Computed values

With N12, we obtain for a substitutional arsenic impurity at the germanium site (site 1 of 3) in hexagonal ordered Si0.5Ge0.5 (space group #187) (1 in 24) (remark: doubtful: it includes the strain energy of another functional's geometry) a substitution energy of 0.4 eV.
With optB88-vdW, we obtain for PtTeSe4 (space group P-1) a density of states within about 0.4 eV of the Fermi energy of 0.392 states/eV per atom.
Calculations on orthorhombic ordered Sn0.5Ge0.5N (space group #46) with TASK yield an electron band mass of 0.27 m_e.
With rVV10, we obtain for an atomically thin sheet of rhombohedral RuI3 (ruthenium triiodide) (space group #148) (1 layer) an energy of cleavage of 0.4 J m⁻².
Calculations on Ag4Hg2SiGeS8 (space group Pm) with r2SCAN meta-GGA yield a mean atomic volume of 23 Å^3/atom.
With r2SCAN meta-GGA, we obtain for Ta2NbC3 (space group P-3m1) a density of states within about 0.2 eV of the Fermi energy of 0.312 states/eV per atom.
Calculations on a neutral nitrogen interstitial in rhombohedral ordered Ga0.4Al0.6N (space group #160) (40-atom cell) with HSE06 hybrid DFT yield a theoretical width of the largest electronic gap close to E_F of 2.368 eV, a theoretical highest occupied to lowest unoccupied eigenvalue gap of 2.368 eV, a total spin magnetic moment of the cell of 1 Bohr magnetons and a highest spin magnetic moment among all atomic sites of 0.414 Bohr magnetons. When Ga0.4Al0.6N (alloy, P63mc) is measured, the band gap is 5.0 eV (film, 10 K, band-edge photoluminescence peak).
With DFT-LDA, we obtain for a neutral potassium monovacancy (8-fold site) in rhombohedral K4PbF6 (space group #167) (44-atom cell, from the pure elements) (remark: doubtful: it includes the strain energy of another functional's geometry) an energy of formation of 4.2 eV.
Calculations on monoclinic Nb2WSe2S4 (space group #8) with r²SCAN+D3(BJ) yield a mean atomic volume of 20 Å^3/atom.
With HISS, we obtain for tetragonal Sc3NiZn2 (space group #123) a density of states within about 0.2 eV of the Fermi energy of 0.492 states/eV per atom.
With r2SCAN meta-GGA, we obtain for a substitutional indium impurity at the gallium site (site 4 of 4) in monoclinic Ga4Al3N7 (space group #8) (1 in 8) a substitution energy of 1.6 eV.
Calculations on a substitutional palladium impurity at the platinum site (next to 8 Pt and 4 Y) in tetragonal YCrPt6 (space group #123) (1 in 24) with MACE-MPA-0 (machine-learned potential) yield a substitution energy of 0.1 eV.